Task: estimate the PET-OMat-S (machine-learned potential) result for D03-ordered triiron aluminide (+0.75% axial strain in the [110] direction).
Answer: volume 11.8 Å^3/atom

Q: What does HSE06 give for cubic InBi (indium bismuthide) (Fm-3m)?
A: The volume is 30.5 Å^3/atom.
Experiment gives InBi (P4/nmm) a volume of 29.88 Å³/atom (diffraction).

Task: estimate the MACE-MPA-0 (machine-learned potential) result for Sc3Hf2TaIr6 (Cmmm).
Answer: volume 17.0 Å^3/atom

Task: estimate the LDA result for rhombohedral V2Nb5 (R-3m).
Answer: volume 15.9 Å^3/atom

Task: estimate the r2SCAN+rVV10 result for tetragonal MoOBr4 (I4).
Answer: volume 25.9 Å^3/atom

Q: What does PBEsol give for orthorhombic Sn2Rh (Cmce) (biaxially strained by +1% in the (010) plane)?
A: The volume is 20.4 Å^3/atom.
When unstrained Sn2Rh (I4/mcm) is measured, the volume is 19.25 Å³/atom (diffraction).

Q: What does HSE06+D3 give for orthorhombic Ta2Se5 (Pmmn)?
A: The volume is 33.3 Å^3/atom.

Task: estimate the r2SCAN result for ZnSnSb2 (I-42d) (-1% biaxial strain in the (110) plane).
Answer: volume 31.1 Å^3/atom

Task: estimate the r2SCAN result for orthorhombic Bi4Sc5Se (Immm).
Answer: volume 25.9 Å^3/atom

Task: estimate the r2SCAN result for rhombohedral BeCd7SeTe7 (R3m).
Answer: volume 32.9 Å^3/atom

Q: What does PBEsol give for AlGaN2 (P3m1) (P3m1 order with 38% unlike pairs)?
A: The volume is 10.9 Å^3/atom.

Task: estimate the PET-OMat-S (machine-learned potential) result for orthorhombic NiCoSc6 (Fmmm).
Answer: volume 20.3 Å^3/atom

Q: What does PBEsol give for CaPt2As (I-42d)?
A: The volume is 24.6 Å^3/atom.

Q: What does PBEsol give for Au3AsSSe3 (Cm)?
A: The volume is 24.2 Å^3/atom.

Q: What does PBEsol give for monoclinic ZnAg2Gd (C2/c)?
A: The volume is 19.6 Å^3/atom.

Task: estimate the PET-OMat-S (machine-learned potential) result for tetragonal AlGa2As3 (I-4m2) (biaxially strained by -1.2% in the (001) plane).
Answer: volume 23.4 Å^3/atom

Q: What does r2SCAN give for rhombohedral FeMnLa3Sb3O14 (R-3m)?
A: The volume is 13.3 Å^3/atom.

Q: What does r2SCAN+SOC give for tetragonal Ru4WTi5 (P4/mmm)?
A: The volume is 14.7 Å^3/atom.

Task: estimate the PBEsol result for orthorhombic GaRhZr (Pnma).
Answer: volume 16.6 Å^3/atom

Q: What does PET-OMat-S (machine-learned potential) give for tetragonal CoRhCaP2 (I-4m2) (biaxially strained by -0.75% in the (100) plane)?
A: The volume is 14.9 Å^3/atom.

Task: estimate the r2SCAN result for cubic Mn2La (Fd-3m) (remark: not the ground state).
Answer: volume 21.4 Å^3/atom

Q: What does r2SCAN+D3(BJ) give for hexagonal Xe (xenon) (P63/mmc) (at p = 8 GPa)?
A: The volume is 37.0 Å^3/atom.

Task: estimate the SevenNet-0+D3(BJ) (machine-learned potential) result for orthorhombic CAuClSe (Cmcm) (remark: doubtful: it relaxed to a cell whose proportions differ from the given one's by over 8%).
Answer: volume 31.8 Å^3/atom

Q: What does MACE-MPA-0 (machine-learned potential) give for rhombohedral NbTi2CrN4 (R3m)?
A: The volume is 9.6 Å^3/atom.

Q: What does PBEsol give for tetragonal Al5SiS4 (I4/m) (at p = 4 GPa)?
A: The volume is 16.1 Å^3/atom.

Q: What does BEEF-vdW give for cubic ZnCa3O (Pm-3m) (biaxially strained by +2% in the (110) plane)?
A: The volume is 23.8 Å^3/atom.

Q: What does vdW-DF-cx give for orthorhombic iodine?
A: The volume is 38.7 Å^3/atom.
Experimentally, it has a volume of 42.63 Å³/atom (diffraction).

Task: estimate the HSE06 result for rhombohedral MgGeO3 (magnesium metagermanate) (R32).
Answer: volume 9.6 Å^3/atom
In the lab, MgGeO3 (C2/c) shows a volume of 10.88 Å³/atom (293 K, diffraction).

Task: estimate the PBEsol result for trigonal Cd3Rh2 (P-3m1).
Answer: volume 18.5 Å^3/atom

Task: estimate the PBEsol result for tetragonal ZnInCaSi2 (I-4m2).
Answer: volume 20.5 Å^3/atom

Task: estimate the PET-OMAD-S (machine-learned potential) result for orthorhombic LaInO3 (Pnma) (+1.2% biaxial strain in the (001) plane).
Answer: volume 14.4 Å^3/atom
Measurements on unstrained LaInO3 (Pnma) find a volume of 13.97 Å³/atom (295 K, diffraction).

Q: What does HSE06 give for tetragonal AgInSe2 (silver indium selenide) (P42/m)?
A: The volume is 38.2 Å^3/atom.
As measured, AgInSe2 (I-42d) has a volume of 27.27 Å³/atom (diffraction).